Task: estimate the r2SCAN result for TiGeO4 (I-4) (on the lattice of SiGeO4).
Answer: bulk modulus 26 GPa

Task: estimate the PBEsol result for V3Co (Pm-3n) (+2% biaxial strain in the (110) plane, other dimensions held).
Answer: density of states within about 0.2 eV of the Fermi level 0.805 states/eV per atom, energy relative to the unstrained cell 15.44 meV/atom and mean in-plane stress, positive in tension 9.727 GPa

Task: estimate the r2SCAN+D3(BJ) result for hexagonal arsenic monoselenide (AsSe) (P63/mmc, No. 194) (P = 4.5 GPa) (remark: doubtful).
Answer: density of states within about 0.2 eV of the Fermi level 0.498 states/eV per atom

Q: What does LDA give for Au5Sn (C2/m)?
A: The density of states within about 0.2 eV of the Fermi level is 0.285 states/eV per atom.

Task: estimate the HSE06+D3 result for Si8H19AlCl2N2 (P21).
Answer: calculated band gap 4.41 eV

Q: What does mBEEF give for monoclinic TiTeSe2 (Pm, No. 6) (+3.6% [100] uniaxial strain, lateral dimensions fixed) (remark: doubtful: the average over energy may be far from the value at the Fermi level itself, and can even change the other way)?
A: The density of states within about 0.2 eV of the Fermi level is 0.174 states/eV per atom.

Task: estimate the PBEsol result for triclinic Ag7Al (P-1, No. 2).
Answer: lowest optical phonon at the zone centre (negative if imaginary) 64.32 cm⁻¹

Q: What does PET-OMAD-S (machine-learned potential) give for alpha-PbO2-type germania?
A: The shear modulus (Hill average) is 131.6 GPa, the Young's modulus (Hill average) is 332.9 GPa, the Poisson's ratio (Hill average) is 0.265, the longitudinal speed of sound in a polycrystal is 8.091 km/s, the transverse speed of sound in a polycrystal is 4.578 km/s and the elastic Debye temperature is 722.8 K.
In experiments on GeO2 (amorphous), the Young's modulus is 43.1 GPa and the transverse speed of sound is 2.21 km/s (290 K). In experiments on GeO2 (amorphous, vitreous), the shear modulus is 18.1 GPa (298 K) and the Poisson's ratio is 0.197 (298 K). In experiments on GeO2 (rutile, P42/mnm), the longitudinal speed of sound is 8.56 km/s (298 K) and the Debye temperature is 773.3 K (293 K, from elastic constants, Hill average of single-crystal elastic constants, ultrasonic pulse).

Task: estimate the BEEF-vdW result for monoclinic rubidium hydrogen selenide (RbHSe) (P21/m, No. 11).
Answer: electron effective mass 0.37 electron masses

Q: What does r2SCAN+rVV10 give for hexagonal NbMo2Te6 (P-6m2, No. 187)?
A: The volume is 27.2 Å³ per atom.

Task: estimate the mBEEF result for orthorhombic B5PN2Sb2 (Imm2, No. 44).
Answer: density of states within about 0.2 eV of the Fermi level 0.061 states/eV per atom

Q: What does r2SCAN give for hexagonal iron germanide?
A: The volume is 14.8 Å³ per atom.
Measurements on FeGe (P213) find a volume of 12.89 Å³/atom (diffraction).